{"compound": "Ga6NP4As", "space_group": "P3m1", "method": "GFN1-xTB (tight binding)", "remark": "without LO-TO splitting", "highest-frequency Γ mode without LO–TO splitting [1/cm]": 435}
{"compound": "ordered ScAs₀.₅Sb₀.₅", "space_group": "Imma", "method": "hybrid DFT (HSE06)", "remark": "doubtful: it includes the strain energy of another functional's geometry", "formation energy from the elements [eV/atom]": -1.33}
{"compound": "STa₆", "space_group": "P1̄", "method": "HISS", "mean atomic volume [Å3/atom]": 17.4, "measured": "volume = 17.26 Å³/atom (diffraction)"}
{"compound": "O₄Sn₂Ti", "space_group": "P4₂/mbc", "method": "DFT (r2SCAN)", "lattice parameter a [Å]": 8.539, "c-axis length [Å]": 5.934, "D_calc [g/cm3]": 5.361, "⟨d_NN⟩ [Å]": 2.014, "smallest first-neighbour distance of titanium [Å]": 1.975, "maximum first-shell Ti–neighbour separation r_max [Å]": 1.984, "measured": "a = 8.492, c = 5.923 Å (X-ray diffraction)"}
{"compound": "cesium niobate", "space_group": "R3m", "method": "r2SCAN+D3(BJ)-ATM", "static dielectric constant κ": 11.3}
{"compound": "AuPd₂Te₆", "space_group": "P3̄1m", "system": "+2.4% biaxial strain in the (0001) plane, other dimensions held", "method": "hybrid DFT (HSE06)", "DOS within ~0.2 eV of E_F [states/eV per atom]": 0.470}
{"compound": "NbW₇", "space_group": "P4/mmm", "system": "at 4 GPa", "method": "DFT (r2SCAN)", "mean atomic volume [Å3/atom]": 15.9}
{"compound": "Ag7Cu", "space_group": "Fmmm", "method": "PBEsol+D3(BJ)", "remark": "doubtful: it includes the strain energy of another functional's geometry", "formation energy from the elements [eV/atom]": 0.06}
{"compound": "MoV₁₁", "space_group": "Immm", "system": "+1.5% uniaxial strain along [010]", "method": "DFT (r2SCAN)", "computed band gap [eV]": 0.00}
{"compound": "stannite copper cadmium tin sulfide", "space_group": "I4̄2m", "system": "+0.5% uniaxial strain along [110]", "method": "DFT (r2SCAN)", "mean atomic volume [Å3/atom]": 21.2}
{"compound": "InAl5As5Sb", "space_group": "Cm", "system": "-0.8% uniaxial strain along [010]", "method": "WC", "computed minimum direct energy gap [eV]": 0.876}
{"compound": "Au₄RhSc₅", "space_group": "P4/mmm", "method": "PET-OMat-S (machine-learned potential)", "B_0 [GPa]": 109}